DFT results

crystal & space group & case & theory & remark & result & experimental value \\
\hline
Nb6PdPt & Pm-3 & - & OFR2 & doubtful & density of electronic states g(E) within roughly 0.2 eV on either side of the Fermi level 1.201 states/eV per atom & - \\
L12 FePt3 & Pm-3m & ε_[111] = +1.6%, uniaxial & MEAM (force field) & not the ground state & volume 14 Å³/atom & unstrained FePt3 (Pm-3m): volume = 14.42 Å³/atom (diffraction) \\
scandium platinum selenide Sc6PtSe2 & P-62m & constrained to the Sc6PtTe2 lattice & HISS+SOC & - & calculated band gap 0.0 eV & - \\
palladium platinum bismuth telluride PdPt2BiTe & P2_1/m & - & HSE06 & doubtful: the cells may differ in a second way, such as a distortion that only some of them made, so their differences needn't come from the stated change & density of electronic states g(E) within roughly 0.2 eV on either side of the Fermi level 0.361 states/eV per atom & - \\